Simulation summary

DFT-r2SCAN predicts that alpha-Sn (Fd-3m) has a volume of 35 Å³/atom. Experiment gives it a volume of 34.19 Å³/atom (diffraction). DFT-PBEsol gives rutile-type ruthenium dioxide (under 9 GPa) a lattice constant a of 4.410 Å, a lattice constant c of 3.079 Å, a density of 7.380 g/cm³, a mean distance to the nearest neighbour of 1.910 Å, a shortest distance from Ru to its first shell of neighbours of 1.910 Å and a longest distance from Ru to its first shell of neighbours of 1.957 Å. Experimentally, RuO2 (P42/mnm) at ambient pressure has a = 4.5, c = 3.107 Å. Experimentally, RuO2 (tetragonal, P42/mnm) at ambient pressure has a density of 7.05 g/cm³ (298 K).